Within DFT-LDA, orthorhombic ordered Sc₀.₅Al₀.₅YN₂ (Cmmm, No. 65) is found to have a shear modulus (Hill average) of 125.9 GPa, a Young's modulus (Hill average) of 309.7 GPa, a Poisson's ratio (Hill average) of 0.229, a longitudinal speed of sound in a polycrystal of 8.280 km/s and a transverse speed of sound in a polycrystal of 4.907 km/s.
Within DFT (PBEsol), trigonal bismuth oxysulphide (P-3m1, No. 164) is found to have a shear modulus (Hill average) of 44.07 GPa, a Young's modulus (Hill average) of 116.2 GPa, an elastic constant C11 of 153.5 GPa, an elastic constant C12 of 81.24 GPa and an elastic constant C13 of 83.03 GPa.
Within PET-OMAD-S (machine-learned potential), K4HgP2 (R-3m) is found to have a shear modulus (Hill average) of 7.94 GPa, a Young's modulus (Hill average) of 20.70 GPa, an elastic constant C11 of 29.77 GPa, an elastic constant C12 of 10.96 GPa, an elastic constant C13 of 8.92 GPa and an elastic constant C33 of 41.42 GPa.
Within PET-OMAD-S (machine-learned potential), rock salt rubidium fluoride (Fm-3m, No. 225) (at 3 GPa) is found to have a shear modulus (Hill average) of 16.89 GPa, a Young's modulus (Hill average) of 44.80 GPa, an elastic constant C11 of 92.52 GPa, an elastic constant C12 of 18.11 GPa, an elastic constant C44 of 9.32 GPa and a Poisson's ratio (Hill average) of 0.326. In the lab, RbF (NaCl structure, Fm-3m) at ambient pressure shows a Young's modulus of 33.35 GPa (polycrystal, 298 K, Voigt-Reuss-Hill average of single-crystal constants, from single-crystal elastic constants). In the lab, RbF (NaCl type, Fm-3m) at ambient pressure shows a C11 of 55.2 GPa (single crystal, 298 K), a C12 of 14 GPa (single crystal, 298 K) and a C44 of 9.3 GPa (single crystal, 298 K). In the lab, RbF (rock salt, Fm-3m) at ambient pressure shows a Poisson's ratio of 0.299 (295 K, Hill average of single-crystal constants, ultrasonic pulse). In the lab, RbF (rocksalt, Fm-3m) at ambient pressure shows a shear modulus of 13 GPa.
Within DFT (PBEsol), marcasite-type RuP2 (Pnnm) is found to have a shear modulus (Hill average) of 147.7 GPa, a Young's modulus (Hill average) of 358.4 GPa, a Poisson's ratio (Hill average) of 0.213, a longitudinal speed of sound in a polycrystal of 8.010 km/s and a transverse speed of sound in a polycrystal of 4.835 km/s.
tetragonal MgCd₂Te₃ (I-4m2, No. 119) was studied in PET-OMAD-S (machine-learned potential), where its shear modulus (Hill average) equals 11.86 GPa, its Young's modulus (Hill average) equals 32.25 GPa, its elastic constant C11 equals 58.36 GPa, its elastic constant C12 equals 23.47 GPa, its elastic constant C13 equals 33.54 GPa and its elastic constant C33 equals 47.23 GPa.
Within rev-vdW-DF2, hexagonal carborundum (P-6m2, No. 187) is found to have a shear modulus (Hill average) of 61.51 GPa, a Young's modulus (Hill average) of 151.5 GPa, an elastic constant C11 of 518.1 GPa, an elastic constant C12 of 171.0 GPa and an elastic constant C13 of 3.73 GPa. Experiment gives SiC (4H, P63mc) a Young's modulus of 480 GPa (single crystal, 298 K, p-type layer, doubly-clamped beams, resonant beam frequency). Experiment gives SiC (phase not stated) a shear modulus of 168 GPa (298 K).
Rb4BrF3 (Pm-3m) was studied in DFT (PBEsol), where its shear modulus (Hill average) equals 10.56 GPa, its Young's modulus (Hill average) equals 26.94 GPa, its highest zone-centre vibration of the computed cell equals 186.8 cm⁻¹, its Poisson's ratio (Hill average) equals 0.276, its longitudinal speed of sound in a polycrystal equals 3.127 km/s and its transverse speed of sound in a polycrystal equals 1.740 km/s.
L12 AgPt₃ (Pm-3m, No. 221) was studied in PET-OMAD-S (machine-learned potential), where its shear modulus (Hill average) equals 64.84 GPa, its Young's modulus (Hill average) equals 177.1 GPa, its elastic constant C11 equals 273.2 GPa, its elastic constant C12 equals 192.2 GPa, its elastic constant C44 equals 88.88 GPa and its Poisson's ratio (Hill average) equals 0.365.
perovskite-type YRh₃B was studied in PET-OMAD-S (machine-learned potential), where its shear modulus (Hill average) equals 84.54 GPa, its Young's modulus (Hill average) equals 220.5 GPa, its elastic constant C11 equals 337.6 GPa, its elastic constant C12 equals 112.2 GPa, its elastic constant C44 equals 69.63 GPa and its Poisson's ratio (Hill average) equals 0.304.
BeTe (F-43m) was studied in DFT-LDA, where its shear modulus (Hill average) equals 43.53 GPa, its Young's modulus (Hill average) equals 106.7 GPa, its elastic constant C11 equals 107.2 GPa, its elastic constant C12 equals 43.32 GPa, its elastic constant C44 equals 53.56 GPa and its Poisson's ratio (Hill average) equals 0.225. Experimentally, BeTe (F-43m) has a C11 of 89 GPa (film, Raman frequencies of folded acoustic phonons).
Within PET-OMAD-S (machine-learned potential), tetragonal ordered Ga₀.₇₅Al₀.₂₅P (P-4m2, No. 115) is found to have a shear modulus (Hill average) of 44.02 GPa, a Young's modulus (Hill average) of 111.5 GPa, an elastic constant C11 of 147.1 GPa, an elastic constant C12 of 31.33 GPa, an elastic constant C13 of 59.52 GPa and an elastic constant C33 of 119.4 GPa.